Computed values

Within r²SCAN+D3(BJ), SrV2O6 (strontium metavanadate) (space group C2/m, no. 12) (at 6 GPa) is found to have a volume of 12.1 A^3/atom. When SrV2O6 (Pnma) at ambient pressure is measured, the volume is 12.49 Å³/atom (diffraction).
WIrTiAl (space group F-43m, no. 216) was studied in r²SCAN, where its volume equals 15.1 A^3/atom.
BaPd2Ge (space group R-3m) was studied in r²SCAN+rVV10, where its volume equals 23.1 A^3/atom.
Within PET-MAD-S 1.6 (machine-learned potential), Cu2SnTe3 (space group Imm2, no. 44) is found to have a volume of 28.7 A^3/atom.
FeIr7 (space group Fm-3m) (at 5 GPa) was studied in HISS (remark: not the ground state), where its volume equals 13.6 A^3/atom.
ScAuZnAl (space group F-43m, no. 216) was studied in r²SCAN, where its volume equals 16.8 A^3/atom.
InGa2 (space group I4/mmm, no. 139) was studied in AM05, where its volume equals 20.5 A^3/atom.
Within HSE06, CaNiF6 (space group R-3) is found to have a volume of 13.6 A^3/atom.
Within HSE06, LiCrO2 (space group P2/c) is found to have a volume of 8.7 A^3/atom. In the lab, LiCrO2 (R-3m) shows a volume of 8.76 Å³/atom (diffraction).
LuGaAl2O6 (space group R3m, no. 160) was studied in MACE-MPA-0 (machine-learned potential), where its volume equals 10.7 A^3/atom.
Sr4ZnMg (space group P4/mmm) was studied in GGA-PBEsol, where its volume equals 37.9 A^3/atom.
Within r²SCAN-L, L12 TiPd3 (space group Pm-3m) (-1% biaxial strain in the (001) plane) is found to have a volume of 14.9 A^3/atom. Experimentally, unstrained TiPd3 (Pm-3m) has a volume of 13.94 Å³/atom (diffraction).
Within r²SCAN+SOC, Nb6CN5 (space group Amm2, no. 38) is found to have a volume of 11.6 A^3/atom.
LiHg2AlSe4 (space group I-4) (+2% biaxial strain in the (110) plane) was studied in r²SCAN, where its volume equals 26.6 A^3/atom.
LaYO3 (space group R-3) was studied in WC, where its volume equals 15.8 A^3/atom.
BaMg2AgAu (space group I4mm) was studied in GGA-PBEsol, where its volume equals 25.0 A^3/atom.
Within r²SCAN, Ga7P6Sb (space group R3m, no. 160) is found to have a volume of 21.4 A^3/atom.
Nb2CoIr (space group P4/mmm, no. 123) was studied in r²SCAN, where its volume equals 14.9 A^3/atom.
AlN (space group F-43m) (-1.5% uniaxial strain along [111]) was studied in GGA-PBEsol, where its volume equals 10.4 A^3/atom. Experiment gives unstrained AlN (P63mc) a volume of 10.43 Å³/atom (diffraction).
TiS (titanium monosulfide) (space group P63/mmc, no. 194) was studied in mBEEF, where its volume equals 14.7 A^3/atom. Experimentally, it has a volume of 15.18 Å³/atom (diffraction).
Ta2Co (space group I4/mcm, no. 140) (biaxially strained by -2% in the (110) plane) was studied in r²SCAN, where its volume equals 15.0 A^3/atom. In experiments on unstrained Ta2Co (I4/mcm), the volume is 15.49 Å³/atom (diffraction).
Within GGA-PBEsol, PdAg3 (space group I4/mmm, no. 139) is found to have a volume of 16.0 A^3/atom.
RuCo2Ag (space group P3m1) (at 6 GPa) was studied in optB86b-vdW, where its volume equals 12.7 A^3/atom.
SnCl3 (space group C2/m, no. 12) (at 8 GPa) was studied in PET-OMAD-S+D3(BJ) (machine-learned potential) (remark: doubtful: the cells may differ in a second way, such as a distortion that only some of them made, so their differences needn't come from the stated change), where its volume equals 21.2 A^3/atom.
Within r²SCAN, B2 PdAl (space group Pm-3m, no. 221) (biaxially strained by +2.4% in the (001) plane) (remark: doubtful: the k-mesh, or the interpolation on it, may be too coarse) is found to have a volume of 14.4 A^3/atom.
Within HSEsol+SOC, B19 MoIr (space group Pmma) (+1% biaxial strain in the (001) plane) is found to have a volume of 14.5 A^3/atom. As measured, unstrained MoIr (Pmma) has a volume of 14.64 Å³/atom (diffraction).
Na2YBiO4 (space group P2/m, no. 10) was studied in optB86b-vdW, where its volume equals 14.4 A^3/atom.
Within GGA-PBEsol, La2PtCu (space group Amm2, no. 38) (biaxially strained by -1.2% in the (100) plane) is found to have a volume of 24.0 A^3/atom.
Within GGA-PBEsol, HfNbW2N4 (space group P3m1, no. 156) is found to have a volume of 10.4 A^3/atom.
Within r²SCAN, AlYSn2 (space group I4/mmm) is found to have a volume of 23.6 A^3/atom.
Within HISS, ordered Ta0.25Nb0.75Mo (space group Pmmm, no. 47) (uniaxial [010] strain of -0.8%) is found to have a volume of 16.4 A^3/atom.
Within mBEEF, FrNa4Br5 (space group Immm, no. 71) is found to have a volume of 32.2 A^3/atom.